{"formula": "TiF2", "sg": "Fm-3m, cubic", "xc": "GGA-PBEsol", "remark": "without LO-TO splitting", "highest optical phonon frequency at Γ [cm⁻¹]": 365}
{"formula": "MnPd3", "sg": "Fm-3m", "xc": "r²SCAN", "mean atomic volume [Å3/atom]": 15.1, "experiment": "MnPd3 (I4/mmm): volume = 14.83 Å³/atom (diffraction)"}
{"formula": "BaRhSb", "sg": "P-6m2, hexagonal", "xc": "r²SCAN", "E_f [eV/atom]": -0.79}
{"formula": "TeO2", "sg": "P6_2, hexagonal", "xc": "r²SCAN", "crystal density [g/cm^3]": 4.89, "atomization energy per atom [eV/atom]": 3.62, "experiment": "TeO2 (P41212): cohesive energy = 241.8 kcal/mol, or 3.495 eV per atom; TeO2 (phase not stated): density = 5.91 g/cm³ (one of two forms listed, form not named)"}
{"formula": "Cs2LiRhCl6", "sg": "Fm-3m, cubic", "xc": "r2SCAN+rVV10", "crystal density [g/cm^3]": 3.91, "atomization energy per atom [eV/atom]": 3.46}
{"formula": "YbReB4", "sg": "Cmmm, orthorhombic", "xc": "r²SCAN", "G [GPa]": 198.3, "modulus of elasticity [GPa]": 460}
{"formula": "beta-Li3N", "xc": "derived from the RPA on formation and cohesion (on PBEsol's orbitals)", "ΔEf per N atom (RPA) [eV]": -1.69}
{"formula": "Zn2P2Se6", "sg": "R-3, rhombohedral", "xc": "r2SCAN+D4", "E_f [eV/atom]": -0.39}